When cesium orthovanadate (Imm2, #44) is calculated with HISS, the calculated lowest direct band-gap energy E_dir is 5.771 eV.
We ran vdW-DF2 on IrPSe (P213) and found that its elastic stiffness coefficient c44 is 76.87 GPa, its Poisson's ratio from the Hill-averaged bulk and shear moduli is 0.217, its aggregate compressional wave velocity VP is 5.304 km/s, its S-wave velocity of the polycrystalline material is 3.189 km/s and its Debye characteristic temperature from elastic data is 396.9 K.
We ran r2SCAN on HgCd2SeTe2 (Imm2, #44) and found that its volume is 33 Å³/atom.
When Pt2Ga3 (P-3m1, #164) is calculated with rSCAN, the volume is 16 Å³/atom. In the lab, Pt2Ga3 (P-3m1) shows a volume of 15.95 Å³/atom (diffraction).
When SnZn2Ag4GeS8 (P1, #1) is calculated with HSE06, the highest Γ-point phonon frequency of the simulation cell is 383.9 1/cm and the excess enthalpy over a mechanical mixture of Pc Ag2ZnSnS4 and Pc Ag2ZnGeS4 is 2.263 meV/atom.
When Si2GeSn (Fmm2) is calculated with GFN1-xTB (tight binding), the volume is 26 Å³/atom.
When ordered In0.25Ga0.75Y (P4/mmm, #123) is calculated with MGGAC, the average DOS within approximately ±0.2 eV of the Fermi level is 0.371 states/eV per atom.
We ran PBEsol on Ni3Co (R-3m, #166) (+2.4% biaxial strain in the (0001) plane) and found that its average DOS within approximately ±0.2 eV of the Fermi level is 1.316 states/eV per atom, its avg. Fermi velocity vF is 2.770 10⁵ m/s, its electron spin polarization in an energy window around EF is -74.40 %, its maximum site-projected spin moment is 1.734 μ_B, its strain-induced change in total energy is 17.96 meV/atom and its mean in-plane stress σ∥ (positive = tensile) is 10.76 GPa. When unstrained Ni3Co (alloy, Fm-3m) is measured, the ordered moment is 1.9 μB (for Co, neutron diffuse scattering).
We ran LDA on ordered Sr0.5Ca0.5O2 (P2/c, #13) and found that its calculated band-gap energy is 3.0 eV.
We ran PBEsol on Cs3FI2 (P-3m1) and found that its volume is 43 Å³/atom.
When LiAuNb (Cmme, #67) is calculated with HSE06, the ΔEf is -0.2 eV/atom.
When Cu3K2RbAs2 (R-3m, #166) is calculated with LDA, the volume is 23 Å³/atom.
When vanadium(II) chloride (C2/m, #12) is calculated with r2SCAN+D3(BJ), the magnetic moment is 0.0 μB per atom.
When SeTe2 (P1, #1) (+0.5% biaxial strain in the (001) plane) is calculated with HSE06+D3 (remark: without LO-TO splitting), the highest Γ-point phonon frequency is 198 1/cm.
When Y3Zn (P4/mmm) is calculated with LDA (VWN), the average DOS within approximately ±0.2 eV of the Fermi level is 1.347 states/eV per atom and the avg. Fermi velocity vF is 2.283 10⁵ m/s.
We ran SCAN on SnSc3O (Pm-3m, #221) and found that its ΔEf is -1.7 eV/atom.